L12 Ni₃Sn (space group Pm3̄m), +0.8% uniaxial strain along [001]; r2SCAN; calculated bandgap 0.00 eV [measured: unstrained Ni3Sn (P63/mmc): band gap 0 eV (a metal, no gap)]
trigonal ScAgS₂ (space group P3m1); HSE06; calculated direct gap Eg,dir 3.065 eV; direction-averaged hole mass mh (harmonic mean) 0.457 m_0; isotropic shear modulus μ (Hill approximation) 23.50 GPa; Hill Young's modulus EH 63.47 GPa; second-order elastic constant C11 112.7 GPa; second-order elastic constant C12 44.50 GPa